Simulation summary

| Crystal | Symmetry | System | Method | Result | measured |
|---|---|---|---|---|---|
| In$_2$AsSb | C222 | uniaxially strained by -0.5% along [100] | PET-OMat-S (machine-learned potential) | atomic volume 25.8 Å^3/atom | - |
| TiSi2O6 | C222 | -2.4% uniaxial strain along [010] | HSEsol | theoretical lowest direct band-gap energy E$_{dir}$ 5.952 eV | - |
| RuCo$_2$Al | Fm$\bar{3}$m | - | PBEsol | atomic volume 12.0 Å^3/atom | - |
| lithium hydroxide | P4/nmm | - | PBE+D3(BJ) | bulk modulus K 26 GPa | bulk modulus = 11.4 GPa (neutron powder diffraction) |
| In3AsSb2 | P3m1 | - | PBEsol | average nearest-neighbour interatomic distance 2.737 angstrom; a-axis length 4.502 angstrom; lattice parameter c 22.19 angstrom; average of the 4 shortest interatomic distances from the In site 2.765 angstrom | - |
| Mg$_2$CdO$_3$ | Immm | - | PBEsol | atomic volume 10.7 Å^3/atom | - |
| Sr2HfPbO6 | P4/mmm | - | PBEsol | conduction-band effective mass 0.22 m₀ | - |
| Sc2GaN3 | P-3m1 | -2.25% biaxial strain in the (0001) plane, other dimensions held | MACE-MPA-0 (machine-learned potential) | strain energy 19.17 meV per atom; avg. in-plane stress (+ = tension) -13.26 GPa | - |